DFT results

Formula  Symmetry  System  Theory  Remark  Result  expt.
WSeTe  P-6m2  +0.75% biaxial strain in the (0001) plane  PBE+D3(BJ)  -  lowest optical phonon frequency at Γ (imaginary shown as negative) 26.96 cm⁻¹  -
MoSiC2  P3m1  +3% biaxial strain in the (10-10) plane, other dimensions held  DFT (PBEsol)  -  average electron speed at the Fermi level 3.479 10⁵ m/s; E_strain 32.93 meV per atom; ⟨σ_∥⟩ (tension positive) 14.33 GPa  -
Ta3NbS10  P4mm  -  DFT (PBE)  -  atomic volume 34.4 A^3/atom  -
cadmium hafnium tin oxide Cd2HfSnO6  I4/m  -  MACE-MPA-0 (machine-learned potential)  -  atomic volume 12.9 A^3/atom  -
platinum iron oxide PtFe4O5  P2/m  -  PBE+U  -  atomic volume 12.8 A^3/atom  -
B2 FeRh  -  -  DFT (PBEsol)  -  elastic stiffness constant C12 191.8 GPa; elastic stiffness constant C44 124.9 GPa; maximum spin magnetic moment on a single atom 3.104 μB; ħω_p (directional average) 5.816 eV; direction-averaged ρλ 7.660 10⁻¹⁶ Ω m²; Poisson's ratio from the Hill-averaged bulk and shear moduli 0.330  ordered moment 3 μB (CsCl structure, for Fe, neutron scattering)
Ca2Mg4AsBi3  Cm  uniaxial [001] strain of -2.4%  SCAN  -  electron effective mass m* 0.07 m0  -
L12 NbZn3  -  -  DFT (PBEsol)  -  a-axis length 3.878 angstrom; density ρ 8.227 g/cm3; average nearest-neighbor distance ⟨d_NN⟩ 2.742 angstrom  a = 3.934 Å (cubic, ordered Cu3Au-type arrangement, X-ray powder diffraction)
aluminum antimonide AlSb  -  uniaxial [110] strain of +0.8%  PET-MAD-S 1.6 (machine-learned potential)  -  atomic volume 29.7 A^3/atom  unstrained AlSb (F-43m): volume 28.86 Å³/atom (diffraction)
cadmium manganese telluride CdMnTe2  Cm  -  DFT (PBEsol)  -  a-axis length 7.668 angstrom; unit-cell edge length b 4.505 angstrom; cell length c 7.712 angstrom; density ρ 5.581 g/cm3; average nearest-neighbor distance ⟨d_NN⟩ 2.697 angstrom; β angle of the conventional unit cell 109.3 °  -
Na2AsF  P-6m2  at 5 GPa  DFT (PBEsol)  -  atomic volume 17.6 A^3/atom  -
SiC  P-6m2  (0001)-plane biaxial strain: +3.6%  GFN1-xTB (tight binding)  doubtful  directional harmonic mean hole mass ⟨1/m_h*⟩⁻¹ 1.756 m0  SiC (6H, P63mc): hole mass 1 m_e (p-type, Hall measurements)
CuSn4AuBi4 intermetallic  C2  (001)-plane biaxial strain: +2.4%  SevenNet-0 (machine-learned potential)  -  E_strain 4.716 meV per atom; ⟨σ_∥⟩ (tension positive) 1.098 GPa  -
barium zirconium tin oxide Ba4Zr3SnO12  P4/mmm  +2% equibiaxial strain in (001), other strain components zero  DFT (PBEsol)  -  E_strain 13.31 meV per atom; ⟨σ_∥⟩ (tension positive) 6.984 GPa  -
high quartz (SiO2)  -  -  GW (G0W0@PBE)  -  theoretical band gap 8.65 eV  SiO2 (phase not stated): band gap 8.95 eV
ZrOSe  P213  -  SevenNet-l3i5 (machine-learned potential)  without LO-TO splitting  highest Γ-point phonon frequency 526 cm⁻¹  -
magnesium copper oxide MgCu3O4  P-43m  external pressure of 16 GPa  DFT (PBE)  -  a-axis length 4.411 angstrom; density ρ 5.399 g/cm3; average nearest-neighbor distance ⟨d_NN⟩ 1.909 angstrom; shortest O–neighbor distance in the first coordination shell 1.908 angstrom; largest O–ligand distance in the first coordination shell 1.916 angstrom; relative change in volume ΔV/V_0 -9.511 %  -
ordered TiVSi1.5Ge0.5  Pm  -  MACE-MPA-0 (machine-learned potential)  -  atomic volume 14.2 A^3/atom  -
ordered CoCl1.5I1.5  Amm2  -  rev-vdW-DF2  -  density ρ 4.694 g/cm3; average nearest-neighbor distance ⟨d_NN⟩ 2.388 angstrom; a-axis length 5.930 angstrom; unit-cell edge length b 11.22 angstrom; cell length c 6.435 angstrom; Co-site bond length averaged over the 8 nearest neighbours 2.557 angstrom  -
ordered HfRuAs0.5P0.5  P-6  (0001)-plane biaxial strain: +2%  DFT-LDA  -  a-axis length 6.502 angstrom; cell length c 7.514 angstrom; density ρ 12.04 g/cm3; average nearest-neighbor distance ⟨d_NN⟩ 2.534 angstrom; shortest P–neighbor distance in the first coordination shell 2.437 angstrom; largest P–ligand distance in the first coordination shell 2.712 angstrom  -
cubic BP  -  (001)-plane biaxial strain: +0.75%  DFT (PBE)  without LO-TO splitting  highest Γ-point phonon frequency 791 cm⁻¹  unstrained BP (zinc blende, F-43m): highest zone-centre phonon 794 cm⁻¹ (300 K, Raman scattering)
titanium tantalum oxide TiTaO4  Cmmm  external pressure of 2.5 GPa  DFT (PBEsol)  -  total magnetic moment per atom 0.09 μ_B/atom  -
ordered Hf0.5Zr0.5MoSi  Pmc21  (001)-plane biaxial strain: +1.6%  PET-OMat-S (machine-learned potential)  -  E_strain 8.204 meV per atom; ⟨σ_∥⟩ (tension positive) 4.680 GPa  -
Co2AuIn2  P3m1  -  rev-vdW-DF2  doubtful: it includes the strain energy of another functional's geometry  E_f 0.11 eV/atom  -